DFT results

crystal & space group & case & theory & cell volume per atom [Å^3/atom] & experiment \\
\hline
Ba$_{2}$Y$_{2}$AgAuSe$_{2}$Te$_{4}$ & Amm2 & - & GGA-PBEsol & 28.8 & - \\
LaYRhPd & Amm2 & - & PET-OMat-S (machine-learned potential) & 23.3 & - \\
LaYZnGa & Imm2 & - & HSE & 25.0 & - \\
Au$_{2}$Cu$_{2}$SnIn & I4mm & - & MACE-MPA-0 (machine-learned potential) & 18.7 & - \\
Ti$_{2}$PtNiGe$_{2}$ & R3m & - & MACE-MPA-0 (machine-learned potential) & 16.7 & - \\
ZnCdO$_{2}$ & P4/mmm & +1.2% strain applied along the [001] axis & MACE-MPA-0 (machine-learned potential) & 12.1 & - \\
In2Ni2BiSb & P-4m2 & - & PET-OMat-S (machine-learned potential) & 21.5 & - \\
Fr3HBrCl & C2/m & - & AM05 & 44.7 & - \\
ScNaTe2 & R3m & - & HSE & 32.1 & - \\
zinc blende MgSe & - & +2.4% biaxial strain parallel to (111) & PBEsol+D3(BJ) & 26.0 & - \\
BiSbO$_{4}$ & I4$_{1}$/a & - & PET-MAD-S 1.6 (machine-learned potential) & 13.6 & BiSbO4 (C2/c): volume = 12.86 Å³/atom (293 K, diffraction) \\
Rb$_{2}$Cu$_{2}$HfS$_{4}$ & C222 & -1.5% strain applied along the [001] axis & PET-MAD-S 1.6 (machine-learned potential) & 24.0 & - \\
MoCu$_{3}$ & P4/mmm & - & BEEF-vdW & 13.2 & - \\
TiRh2Ge2 & I4/mmm & +3% biaxial strain in the (001) plane & PET-OMat-S (machine-learned potential) & 16.8 & - \\
Heusler TiPd2Sn & Fm-3m & - & SevenNet-l3i5 (machine-learned potential) & 16.9 & - \\
Zr3GeO8 & C2/m & - & PET-MAD-S 1.6 (machine-learned potential) & 11.9 & Zr3GeO8 (I-42m): volume = 10.91 Å³/atom (diffraction) \\